[PBE0, Reuss's bound, as under hydrostatic pressure] zircon-type LuPO4 in I41/amd: compression modulus = 149 GPa [measured: bulk modulus 169.3 GPa (Hill average of elastic constants measured by Brillouin scattering)]
[PBEsol, Reuss's bound at 300 K, on the crystal relaxed again in that] powellite (calcium molybdate): compression modulus = 76 GPa [measured: bulk modulus 80.5 GPa (single crystal, 298 K, Reuss value from single-crystal elastic constants)]
[r2SCAN meta-GGA] monoclinic hexavanadium tridecaoxide in C2/m, monoclinic: compression modulus = 185 GPa
[LDA, Reuss's bound, as under hydrostatic pressure] layered lithium cobalt oxide in R-3m, rhombohedral: compression modulus = 167 GPa [measured: bulk modulus 141 GPa (layered rhombohedral (O3), powder, 300 K, high-pressure synchrotron XRD)]
[MS2] tetragonal dicalcium magnesium disilicate in P-421m, tetragonal: compression modulus = 96 GPa [measured: bulk modulus 93.5 GPa (powder, synchrotron X-ray diffraction)]
[DFT (PBEsol)] half-Heusler hafnium nickel tin in F-43m, cubic: compression modulus = 140 GPa
[revPBE+D3] tetragonal YLF in I41/a, tetragonal: compression modulus = 79 GPa [measured: bulk modulus 81 GPa (Voigt average of ultrasonic elastic constants)]
[RPBE, Reuss's bound, as under hydrostatic pressure] K2Mg(CO3)2 in R-3m: compression modulus = 26 GPa [measured: bulk modulus 57 GPa (single crystal, synchrotron single-crystal XRD in a diamond-anvil cell)]
[BLYP] hydroxyl topaz (Al2SiO4(OH)2) in Pnma, orthorhombic: compression modulus = 140 GPa
[RPBE] monoclinic potassium lead chloride in P21/c, monoclinic: compression modulus = 8 GPa
[vdW-DF2] C15 CaAl2 in Fd-3m, cubic: compression modulus = 50 GPa [measured: bulk modulus 47 GPa]
[HSE06, Reuss's bound, as under hydrostatic pressure] szomolnokite (FeSO4·H2O): compression modulus = 44 GPa [measured: bulk modulus 45 GPa (high-pressure diffraction)]
[RPBE] hexagonal SrIn2As2 in P63/mmc, hexagonal: compression modulus = 38 GPa
[MS2, Reuss's bound, as under hydrostatic pressure] 2H-molybdenum diselenide in P63/mmc, hexagonal: compression modulus = 11 GPa [measured: bulk modulus 45.7 GPa (2H, high-pressure X-ray diffraction)]
[r²SCANh] orthorhombic cesium thiocyanate in Pnma, orthorhombic: compression modulus = 13 GPa [measured: bulk modulus 13.2 GPa (adiabatic)]
[rVV10] cubic barium in Im-3m, cubic: compression modulus = 10 GPa [measured: bulk modulus 9.4 GPa (experimental value quoted from the phonon study of Mizuki et al. 1985)]
[r²SCAN+rVV10] cesium-I: compression modulus = 2 GPa [measured: bulk modulus 2 GPa (measurement temperature between 1 and 300 K)]
[vdW-DF3-opt2] rock-salt ytterbium monoselenide: compression modulus = 57 GPa [measured: bulk modulus 61 GPa (powder, high-pressure X-ray diffraction)]
[rVV10, Reuss's bound, as under hydrostatic pressure] dolomite calcium magnesium carbonate in R-3, rhombohedral: compression modulus = 92 GPa [measured: bulk modulus 94 GPa (dolomite)]
[optB86b-vdW, Reuss's bound, as under hydrostatic pressure] YBCO (Ba2YCu3O7): compression modulus = 121 GPa [measured: bulk modulus 125 GPa (adiabatic; optimal oxygen content, O7-δ)]
[AFQMC, under hydrostatic pressure] chalcopyrite copper gallium diselenide in I-42d, tetragonal, geometry optimized with r2SCAN (remark: in a supercell of 8 atoms, carried to the infinite crystal by the RPA): compression modulus = 78 GPa [measured: bulk modulus 71 GPa (chalcopyrite)]
[HSE06+D3] tetragonal germanium dioxide: compression modulus = 268 GPa [measured: bulk modulus 257.6 GPa (rutile structure, 298 K, adiabatic)]
[revPBE+D3] beta-alumina (NaAl11O17): compression modulus = 153 GPa [measured: bulk modulus 150 GPa (beta alumina, ceramic, nominal composition)]
[r²SCAN0] ZnAl2O4 spinel in Fd-3m: compression modulus = 227 GPa [measured: bulk modulus 207 GPa (spinel, single crystal, 298 K, adiabatic, Brillouin scattering)]
[vdW-DF3-opt2] AuGa2 in Fm-3m: compression modulus = 71 GPa
[MS2] Pb3Bi2S6 in Cmcm: compression modulus = 53 GPa
[B3LYP] YB6 in Pm-3m: compression modulus = 175 GPa [measured: bulk modulus 165.9 GPa (cubic CaB6-type, 300 K, synchrotron X-ray diffraction in diamond anvil cell)]
[r²SCAN+U] rhombohedral gadolinium iron borate in R32, rhombohedral: compression modulus = 181 GPa
[BEEF-vdW, Reuss's bound, as under hydrostatic pressure] α-arsenic (remark: it relaxed far from the starting structure): compression modulus = 6 GPa [measured: bulk modulus 59 GPa]
[r²SCAN+D3] cubic aluminum phosphide: compression modulus = 93 GPa [measured: bulk modulus 95 GPa]
[BEEF-vdW] Ti2CS MAX phase: compression modulus = 176 GPa [measured: bulk modulus 191 GPa (powder, 298 K, high-pressure XRD)]
[PBEsol, Reuss's bound at 300 K, on the crystal relaxed again in that] perovskite KCoF3 in Pm-3m: compression modulus = 75 GPa [measured: bulk modulus 76.49 GPa (perovskite, 298 K, isothermal, ultrasonic pulse)]